Crystal  Space group  Method  Remark  Result  expt.
TaI3Br  Cm  HSE  -  computed minimum direct energy gap 1.55 eV; computed band gap with SOC 1.19 eV  -
Li2O2  P21/c  HSE  -  computed minimum direct energy gap 5.24 eV  Li2O2 (P63/mmc): optical gap 3.0 eV (powder, 295 K, UV/Vis diffuse reflectance)
HfZrSe2S2  P3m1  HSE  -  computed minimum direct energy gap 2.04 eV  -
RbCuFeF7  P21  r²SCAN+U  -  computed minimum direct energy gap 1.55 eV  -
CsKBe2O3  Fmm2  r²SCAN  -  computed minimum direct energy gap 3.10 eV  -
Ba2TmO3F  I4mm  HSE  4f levels left out  computed minimum direct energy gap 5.06 eV  -
AuAlSe2  P42/m  HSEsol  -  computed minimum direct energy gap 3.97 eV; computed band gap with SOC 3.43 eV; calculated density 5.57 g/cm³; energy relative to competing phases 32 meV atom⁻¹  -
TlInS2  Cm  r²SCANh  -  computed minimum direct energy gap 2.91 eV; calculated density 5.62 g/cm³; energy relative to competing phases 7 meV atom⁻¹  TlInS2 (monoclinic layered, C2/c): smallest direct gap 2.28 eV (300 K, optical measurements)
HfSn2O6  P-31m  r²SCANh  -  computed minimum direct energy gap 4.71 eV; calculated density 7.88 g/cm³; energy relative to competing phases 98 meV atom⁻¹  -
CuPS3  C222  HSEsol  -  computed minimum direct energy gap 2.46 eV; calculated density 3.34 g/cm³; energy relative to competing phases 32 meV atom⁻¹  CuPS3 (P42/mnm): band gap 2.2 eV (298 K, UV-vis diffuse reflectance)
ZnFeVO4  Imma  r²SCAN+U  -  computed minimum direct energy gap 0.78 eV  -
BeHCl  Cmc21  HSE  -  computed minimum direct energy gap 7.04 eV  -
Ba2NCl  R-3m  HSE  -  computed minimum direct energy gap 1.89 eV  -
Rb2U3O9  Pmmm  HSE  -  computed minimum direct energy gap 2.77 eV  -
Li2Ba6Cd2S9  P3m1  HSE  -  computed minimum direct energy gap 1.65 eV  -
Cs2RbCaCl5  I4/mcm  r²SCAN+rVV10  -  computed minimum direct energy gap 4.83 eV  -